Computed values

| Crystal | Space group | Method | Remark | Result | experimental value |
|---|---|---|---|---|---|
| RaNbO$_3$ | Pm$\bar{3}$m, no. 221 | linear response in r2SCAN | - | dimensionless e-ph coupling constant 0.21 | - |
| Cs2I5Br | P21/m | G0W0 from r2SCAN (with r2SCAN's spin-orbit coupling added) | - | calculated smallest direct gap from G0W0 with spin-orbit coupling 3.42 eV; calculated E$_g$,dir − E$_g$ (G0W0+SOC) 0.00 eV | - |
| CsPO$_2$Se | P$\bar{1}$, no. 2 | r2SCAN+rVV10 | with a line 81% as strong at 149 cm⁻¹ | wavenumber of the most intense Raman band in the 120–400 cm⁻¹ region 355 cm-1 | - |
| AlSbO4 | Pnc2 | a calculation of effective masses (r2SCAN on HSE06's structure, without spin-orbit coupling) | - | minimum eigenvalue of the hole effective-mass tensor 1.51 m_0; hole effective mass in the heaviest direction 7.37 m_0; energy separation between the highest and second-highest valence bands at the VBM k-point 0.39 eV; minimum energy separation to the next conduction band for states near the CBM 3.23 eV; minimum splitting between the top two valence bands near the VBM 0.10 eV | - |
| Rh$_2$IrO$_6$ | C2/m, no. 12 | anisotropic Eliashberg theory in PBEsol | - | anisotropic Eliashberg T$_c$ 0.0 K | - |
| La$_3$TaSb$_5$ | P6$_3$/mcm, no. 193 | r2SCAN+rVV10 | - | atomic volume 27.6 Å^3/atom | - |
| titanite (CaTiSiO$_5$) | C2/c, no. 15 | DFT-r2SCAN | - | r2SCAN-calculated ε$_{inf}$ 4.11 | - |
| RbAlTe2 | I4/mcm | DFT-HSE06 | - | calculated minimum direct band gap 2.72 eV | - |
| TlAuO$_3$ | Pnma, no. 62 | DFT-r2SCAN | - | net magnetization 0.00 μ_B/atom | - |
| CsInO | C2/m | DFT-HSE06 | - | calculated minimum direct band gap 1.81 eV | - |
| InF$_3$ | R$\bar{3}$c, no. 167 | r2SCAN, of the electrons alone, at long wavelengths | - | refr. index 1.493; optical birefringence 0.016 | refractive index = 1.453 (at 589 nm, only one index listed) |
| KAcSiSe$_4$ | P2$_1$, no. 4 | r2SCAN+rVV10 | - | net magnetization 0.00 μ_B/atom | - |
| InGa$_2$Se$_2$S | Cm, no. 8 | r2SCAN+rVV10 | - | heat of formation -0.68 eV atom⁻¹ | - |
| NbSCl | F$\bar{4}$3m, no. 216 | vdW-DF-cx | - | heat of formation -1.32 eV atom⁻¹ | - |
| LiCd$_2$BrCl$_4$ | Cm, no. 8 | r2SCAN+D4 | - | static dielectric constant ε$_0$ 8.4 | - |
| Zr$_2$SnB$_2$ | P$\bar{6}$m2, no. 187 | phonons alone in r2SCAN, at 300 K | - | electron mean free path λ at 300 K (r2SCAN) 19.7 nm | - |
| NaCl-type NaBr | - | r2SCAN+rVV10 | - | lattice thermal conductivity along the least conductive direction at 300 K (BTE, r2SCAN) 3.72 W m⁻¹ K⁻¹; fraction of the phonon thermal conductivity carried by interband tunneling at 300 K (r2SCAN BTE) 2 %; ⟨Γ/ω⟩ (phonon BTE, r2SCAN, 300 K) 4.7 %; max-to-min anisotropy ratio of the phonon thermal conductivity at 300 K from r²SCAN BTE calculations 1.00; phonon MFP at 50% of cumulative κ$_L$ at 300 K from the Boltzmann transport equation with r2SCAN 17.8 nm; κ$_L$ (avg., isotopically pure, 300 K, r2SCAN-BTE) 3.74 W m⁻¹ K⁻¹ | - |
| Sc2InC | P63/mmc | DFT-PBEsol | - | phonon contribution to the resistivity at T = 300 K along the best-conducting axis 20.95 μΩ·cm; resistivity anisotropy ρ$_{max}$/ρ$_{min}$ 34.00; phonon-limited electrical resistivity at 77 K from the Ziman formula 6.15 μΩ·cm; temperature coefficient of resistivity (TCR) due to electron-phonon scattering at 300 K 0.35 % per K; Drude relaxation time at 300 K 11.3 fs; plasma frequency (PBEsol) 3.74 eV | - |
| half-Heusler LiMgBi | F$\bar{4}$3m, no. 216 | DFT-r2SCAN | - | atomic volume 25.9 Å^3/atom | - |
| Sr2DyNbO6 | P21/c | DFT-r2SCAN | 4f moments left out | net magnetization 0.00 μ_B/atom | - |
| LiMn$_2$P$_2$ | P$\bar{4}$m2, no. 115 | DFT-r2SCAN | - | calculated bandgap 0.00 eV | - |
| PbClF | P$\bar{6}$2m, no. 189 | DFT-HSE06 | - | calculated bandgap 4.30 eV | PbClF (P4/nmm): optical gap = 4.59 eV (single crystal, transmission edge) |
| Rh3Pb2Se2 | R-3m | linear response in PBEsol | - | dimensionless e-ph coupling constant 0.46 | - |
| Na$_2$Pb$_2$O$_3$ | R3c, no. 161 | r2SCAN, averaged at 300 K | - | average hole effective mass 1.40 m_0 | - |